hexagonal close-packed Os, at 2.5 GPa / MACE-MPA-0 (machine-learned potential) / atomic volume 14.2 Å³ per atom [observed: Os (P63/mmc) at ambient pressure: volume 13.99 Å³/atom (diffraction)]
Sn2WMoSe8 (Imm2, no. 44) / rev-vdW-DF2 / atomic volume 23.0 Å³ per atom
HfMoN2 (P-6m2), +2.4% biaxial strain in the (11-20) plane / PBE / atomic volume 11.4 Å³ per atom
W2TeS6O3 (Cmmm, no. 65) / PET-OMat-S (machine-learned potential) / atomic volume 23.4 Å³ per atom
rock-salt SrS (Fm-3m) / r2SCAN / atomic volume 27.7 Å³ per atom [observed: volume 27.27 Å³/atom (diffraction)]
Mn4Al11 (P-1, no. 2), (100) biaxial strain, ε = +3.6% / PET-OMat-S (machine-learned potential) / atomic volume 14.7 Å³ per atom [observed: unstrained Mn4Al11 (P-1): volume 14.45 Å³/atom (diffraction)]
pyrite-type RuS2 (Pa-3) / rev-vdW-DF2 / atomic volume 14.9 Å³ per atom [observed: volume 14.72 Å³/atom (diffraction)]
TiMo2PtS8 (P3m1, no. 156), (0001) biaxial strain, ε = -1% / PBE+D3(BJ) / atomic volume 17.4 Å³ per atom
15R-ZnS / SevenNet-0 (machine-learned potential) / atomic volume 20.3 Å³ per atom [observed: volume 19.85 Å³/atom (15-layer polytype, diffraction)]
GeC (P63/mmc) / MACE-MPA-0+D3(BJ) (machine-learned potential) / atomic volume 15.1 Å³ per atom
Ta6O13 (C2/m, no. 12), (001) biaxial strain, ε = +0.8% / PBEsol / atomic volume 13.3 Å³ per atom
BaMn3Sn6 (Cmcm, no. 63) / PBE / atomic volume 23.9 Å³ per atom